Computed values

Calculations on MnCo5As (P4/mmm, #123) with DFT-PBEsol (remark: doubtful) yield an energy of formation of 0.00 eV/atom. Experimentally, unstrained CaIn2O4 (orthorhombic, Pnma) has a band gap of 3.88 eV (powder, diffuse reflectance). Calculations on CaIn2O4 (Cmcm, #63) (fixed CaSc2O4 cell) with GW (G0W0 from r2SCAN) yield a calculated band gap of 3.78 eV. Calculations on HfWTi2C4 (R3m) with DFT-r2SCAN (remark: without LO-TO splitting) yield a top optical phonon of 730 cm-1. With SevenNet-0+D3(BJ) (machine-learned potential), we obtain for CsErS2 (R-3m) a volume of 27.9 Å³/atom. Calculations on Cd2Be2S3Se (Pmm2) with PET-OMat-S (machine-learned potential) yield a lowest optical phonon at the zone centre (negative if imaginary) of 49.31 cm⁻¹. Calculations on VNbC2 (P-6m2) with HISS (remark: without LO-TO splitting) yield a top optical phonon of 802 cm-1. With MACE-MPA-0 (machine-learned potential), we obtain for TaW2Mo2 (I4/mmm) a shear modulus (Hill average) of 121.7 GPa, a Young's modulus (Hill average) of 325.2 GPa, an elastic constant C11 of 543.6 GPa, an elastic constant C12 of 224.9 GPa, an elastic constant C13 of 222.2 GPa and an elastic constant C33 of 545.2 GPa. Calculations on ordered Sc0.5Ga0.25Al0.25N (P2/m, #10) with B3PW91 yield a calculated smallest direct gap of 2.610 eV.